orthorhombic Y₂AgSi (space group Amm2) was studied in DFT-r2SCAN, where its volume equals 23.8 Å³/atom.
Within TM, orthorhombic TaPt (space group Pmma) is found to have a volume of 16.0 Å³/atom.
TiRh2Al3 (space group P4/mmm) was studied in r²SCAN+rVV10, where its volume equals 14.1 Å³/atom.
cubic MnRh₂Ga (space group Fm-3m) ([001] axis strained uniaxially by -1.5%) was studied in BEEF-vdW, where its volume equals 14.0 Å³/atom.
monoclinic ordered Ra₂SrSe₂.₅S₀.₅ (space group C2/m) was studied in DFT-PBEsol, where its volume equals 35.0 Å³/atom.
Within PET-OMAD-S (machine-learned potential), tetragonal HfTi₂Ru₃ (space group P4/mmm) is found to have a volume of 14.9 Å³/atom.
tetragonal BaIr₂Sb₂ (space group I4/mmm) was studied in DFT-r2SCAN, where its volume equals 25.0 Å³/atom.
Within DFT-HSE06, tetragonal La₂PtCuC (space group P4/mmm) is found to have a volume of 22.3 Å³/atom.
orthorhombic ordered In₀.₆Al₀.₄P₀.₆As₀.₄ (space group Imm2) was studied in GFN1-xTB (tight binding), where its volume equals 24.6 Å³/atom.
rhombohedral Mn (manganese) (space group R-3m) (at p = 15 GPa) was studied in DFT-r2SCAN, where its volume equals 10.0 Å³/atom. In the lab, Mn (I-43m) at ambient pressure shows a volume of 12.20 Å³/atom (diffraction).
Within DFT-HSE06, trigonal V₂TiSiC₄ (space group P3m1) ([0001] axis strained uniaxially by +2.25%) is found to have a volume of 11.5 Å³/atom.
FePTe (space group P21/c) was studied in r²SCAN+rVV10, where its volume equals 16.4 Å³/atom.
Within rev-vdW-DF2, cubic ZrRu₂In (space group Fm-3m) is found to have a volume of 17.0 Å³/atom.
hexagonal Ag₃Rh (space group P6₃/mmc) was studied in DFT-r2SCAN, where its volume equals 16.4 Å³/atom.
Within PET-OMAD-S (machine-learned potential), tetragonal ordered Ga₀.₂Al₀.₈As₀.₄Sb₀.₆ (space group I-4m2) is found to have a volume of 26.5 Å³/atom.
Within PET-OMAD-S+D3(BJ) (machine-learned potential), BiSb3S6 (space group Cm) (at 1 GPa) is found to have a volume of 22.7 Å³/atom.
Within DFT-PBEsol, orthorhombic SrZn₂Al₂ (space group Fmmm) is found to have a volume of 19.9 Å³/atom.
Within DFT-PBEsol, trigonal MgCd₂Se₃ (space group P-3m1) is found to have a volume of 21.7 Å³/atom.
face-centered cubic rhodium was studied in DFT (LDA), where its volume equals 13.3 Å³/atom. In experiments on it, the volume is 13.75 Å³/atom (diffraction).
tetragonal CuGaO₂ (copper gallium oxide) (space group I-42d) was studied in DFT-PBEsol, where its volume equals 11.7 Å³/atom. When CuGaO2 (R-3m) is measured, the volume is 11.32 Å³/atom (diffraction).
Within DFT-r2SCAN, monoclinic Zr₄V₃CrGe₄ (space group C2/m) (at p = 10 GPa) is found to have a volume of 15.8 Å³/atom.
monoclinic ordered GaI₀.₅Br₀.₅ (space group C2/m) was studied in rVV10, where its volume equals 35.2 Å³/atom.
tetragonal CaScTaAu₂ (space group I-4m2) was studied in DFT-r2SCAN, where its volume equals 22.9 Å³/atom.
rhombohedral MgGeSe₃ (space group R-3) was studied in rMS-RPBEl, where its volume equals 23.1 Å³/atom.
cubic TiPtSi (space group F-43m) (+1% isotropic strain within the (001) plane) was studied in PET-MAD-S 1.6 (machine-learned potential), where its volume equals 17.0 Å³/atom.
Within DFT (LDA), GeSi2 (space group Imma) is found to have a volume of 20.5 Å³/atom.
Within DFT-HSE06, B2 CoFe (space group Pm-3m) is found to have a volume of 11.8 Å³/atom. In the lab, CoFe (Pm-3m) shows a volume of 11.66 Å³/atom (diffraction).
orthorhombic K₂PdSe₂ (space group Immm) was studied in B3PW91, where its volume equals 27.8 Å³/atom.
Within DFT-r2SCAN, trigonal Ba₃Bi₂ (space group P-3m1) is found to have a volume of 47.0 Å³/atom.
Within PET-OMat-S (machine-learned potential), half-Heusler NaMgP is found to have a volume of 21.5 Å³/atom.
IrCuAl4 (space group C2/m) was studied in DFT-PBEsol, where its volume equals 14.0 Å³/atom.
Within DFT-PBEsol, rhombohedral Sc₆WO₁₂ (space group R-3) is found to have a volume of 11.2 Å³/atom. In experiments on Sc6WO12 (R-3), the volume is 11.66 Å³/atom (diffraction).